{"compound": "NbTi2HfN4 (010) surface", "space_group": "C2/m, #12", "system": "7.6 Å thick film", "method": "r2SCAN+SOC", "calculated band-gap energy [eV]": 0.00}
{"compound": "GeSb2SeTe3", "space_group": "R3m, #160", "system": "isolated sheet, 1 layer thick", "method": "HSE06 hybrid DFT", "calculated band-gap energy [eV]": 1.00}
{"compound": "YNbO4", "space_group": "P2/c", "system": "(001) surface, 10.5 Å film", "method": "DFT (PBEsol)", "calculated band-gap energy [eV]": 3.47, "experiment": "bulk YNbO4 (monoclinic fergusonite, C2/c): band gap 4.55 eV (powder, UV-vis diffuse reflectance)"}
{"compound": "ReSTe (001) surface", "space_group": "F-43m, #216", "system": "15.3 Å thick film", "method": "HSE06 hybrid DFT", "calculated band-gap energy [eV]": 0.00}
{"compound": "wurtzite aluminium arsenide (10-10) surface", "system": "10.4 Å thick film", "method": "DFT-LDA", "calculated band-gap energy [eV]": 1.54, "experiment": "bulk AlAs (F-43m): band gap 2.23 eV"}
{"compound": "CoB (cobalt monoboride)", "space_group": "Pnma, #62", "system": "(100)-oriented surface, 5.2 Å thick film", "method": "DFT (PBE)", "calculated band-gap energy [eV]": 0.00, "experiment": "bulk CoB (Pnma): band gap 0 eV (a metal, no gap)"}
{"compound": "CdZn3Cl8", "space_group": "R-3m, #166", "system": "isolated sheet, 2 ML", "method": "rev-vdW-DF2", "calculated band-gap energy [eV]": 3.99}
{"compound": "MnP-type NiSi", "space_group": "Pnma", "system": "(001) surface, 11.1 Å film", "method": "DFT (PBEsol)", "calculated band-gap energy [eV]": 0.00, "experiment": "bulk NiSi (Pnma): band gap 0 eV (a metal, no gap)"}
{"compound": "ZnCd4Te5 (11-20) surface", "space_group": "R3m, #160", "system": "9.1 Å thick film", "method": "HSE06 hybrid DFT", "calculated band-gap energy [eV]": 2.23, "experiment": "bulk ZnCd4Te5 (alloy, F-43m): band gap 1.57 eV (300 K, optical transmission cut-on)"}
{"compound": "Na2TeO3", "space_group": "Pma2", "method": "DFT (PBE)", "calculated band-gap energy [eV]": 2.63}
{"compound": "Ag3SbSe3", "space_group": "R3c, #161", "method": "HSE06 hybrid DFT", "calculated band-gap energy [eV]": 1.31}
{"compound": "ZnNa6Se4", "space_group": "P63mc, #186", "method": "HSE06@PBE", "calculated band-gap energy [eV]": 2.61, "experiment": "band gap 3.0 eV (powder, diffuse reflectance)"}